Computed values

Within rev-vdW-DF2, Cl2O (dichlorine monoxide) (Imm2) is found to have a heat of formation of 0.13 eV per atom.
Dy3Au3Sb4 (I-43d) was studied in r²SCAN, where its heat of formation equals -0.94 eV per atom.
Within r²SCAN, Fe2GeS4 (iron germanium sulfide) (I-42m) is found to have a heat of formation of -0.48 eV per atom.
Within GGA-PBEsol, SmAuBi2 (P4/nmm) is found to have a heat of formation of -0.60 eV per atom.
Within r²SCAN, Ti3In (Pm-3n) is found to have a heat of formation of -0.18 eV per atom.
Within r2SCAN+rVV10, Ga2SnSe3 (P-3m1) (no spin) is found to have a heat of formation of -0.57 eV per atom.
MnSnGeO6 (P312) was studied in r2SCAN+U, where its heat of formation equals -1.90 eV per atom.
Within HSE06, Ta9VO25 (I-4) is found to have a heat of formation of -2.91 eV per atom.
Within r²SCAN, K8Al2O7 (P21/c) is found to have a heat of formation of -1.97 eV per atom.
Within r²SCAN, Co2AlGe (Fm-3m) is found to have a heat of formation of -0.27 eV per atom.
Within r²SCAN, Sr3CaSc3In4GaO16 (Pm) is found to have a heat of formation of -2.78 eV per atom.
Experiment gives LiBF4 (P3121) a formation enthalpy of -1843 kJ/mol (298.15 K, National Bureau of Standards critical evaluation of thermochemical measurements). Within r2SCAN+rVV10, LiBF4 (Cmcm) is found to have a heat of formation of -3.20 eV per atom.
LiMgMn2GeAs (P4/nmm) was studied in r²SCAN, where its heat of formation equals -0.48 eV per atom.
Within r2SCAN+rVV10, GaGeAsSe (R3m) is found to have a heat of formation of -0.35 eV per atom.
Within r²SCAN, Hf3CN (Fddd) is found to have a heat of formation of -1.30 eV per atom.
Within r2SCAN+rVV10, TaPd2 (Immm) is found to have a heat of formation of -0.47 eV per atom.
Na2BiSbS4 (P21/m) was studied in r²SCAN, where its heat of formation equals -0.82 eV per atom.
BeGa2GeN4 (Pc) was studied in r²SCAN, where its heat of formation equals -0.70 eV per atom.
ReOsB4 (P-6m2) was studied in r²SCAN, where its heat of formation equals -0.37 eV per atom.
PbGa2Al3TaO11 (P63mc) was studied in r²SCAN, where its heat of formation equals -2.72 eV per atom.
Within r²SCAN, YTa2NbO6 (Cm) is found to have a heat of formation of -2.75 eV per atom.
GaSbSeS2 (Cmc21) was studied in optB88-vdW, where its heat of formation equals -0.45 eV per atom.
Within r2SCAN+rVV10, InGaAl2Sb4 (I-4) is found to have a heat of formation of -0.21 eV per atom.
Ni11Ge2O16 (P-1) was studied in r2SCAN+U, where its heat of formation equals -1.35 eV per atom.